First-principles data

| Crystal | Symmetry | System | measured | Functional | Remark | Result |
|---|---|---|---|---|---|---|
| CoFe2 | - | (001) surface slab, about 12 Å thick ({110} on the underlying cubic axes), with Mo for the outermost Fe | - | DFT-PBE | - | average nearest-neighbor distance 2.451 angstrom; geometric thickness (center to center of the outermost atoms) 10.45 angstrom; first-neighbor distance from a substitutional site to the film's host atoms 2.634 angstrom |
| GaAu | - | (001) surface slab, about 13 Å thick | - | PW91 | - | electron work function 4.32 eV |
| gallium antimonide | - | (110) surface slab, about 9 Å thick, with As for the outermost Sb | - | revPBE | - | EA 3.91 eV |
| trigonal V2NbTa3N6 | P3 | - | - | DFT (LDA) | - | density of states within about 0.4 eV of the Fermi energy 0.189 states/eV per atom; energy relative to the composition-weighted average of TaVN2 and TaNbN2 in their P-6 forms 14.73 meV/atom |
| CaI2 | Pnnm | (001) surface, 11.4 Å film | - | DFT-r2SCAN | - | EA 2.25 eV |
| W2Mo2SeS7 | Cm | - | - | PBE+D3(BJ) | - | unit-cell parameter a 24.99 angstrom; unit-cell parameter b 3.166 angstrom; unit cell dimension c 5.481 angstrom |
| monoclinic MgCaH4(100) surface | P21/m | 17.3 Å film | - | MACE-MPA-0 (machine-learned potential) | - | E_surf 0.84 J/m2 |
| wurtzite indium arsenide(11-20) surface | - | 12.9 Å film | InAs (F-43m): electron affinity = 4.9 eV (300 K) | DFT-HSE06 | - | EA 3.97 eV |
| Ruddlesden-Popper Ba2PbO4 | I4/mmm | - | volume = 17.53 Å³/atom (diffraction) | r²SCAN+D3(BJ) | - | average volume per atom 17.6 Å3/atom |
| 3R-gallium selenide | - | two-dimensional crystal, 3 layers | - | rVV10 | - | energy of cleavage 0.32 J/m2 |
| vacancy-ordered double perovskite rubidium hexachlorotitanate(111) surface | - | 17.7 Å film | - | SCAN | - | theoretical E_gap 2.52 eV |
| AlB2As2P | P3m1 | - | - | DFT-PBEsol | - | unit-cell parameter a 3.467 angstrom; unit cell dimension c 17.93 angstrom |
| monoclinic Al12SbP3As8 | Cm | - | - | DFT-PBE | - | average volume per atom 23.3 Å3/atom |
| MnRh | Pm-3m | - | - | DFT-PBE | - | net magnetization 2.02 μB per atom |
| tetragonal WMoPb2O8 | I-4 | neutral O vacancy (VO) (next to 1 W), 24-atom cell, from the pure elements | - | DFT-PBEsol | - | defect formation enthalpy ΔHf 4.99 eV |
| hexagonal NbTaS2Te2 | P-6m2 | - | - | DFT (LDA) | doubtful | density of states within about 0.4 eV of the Fermi energy 0.796 states/eV per atom |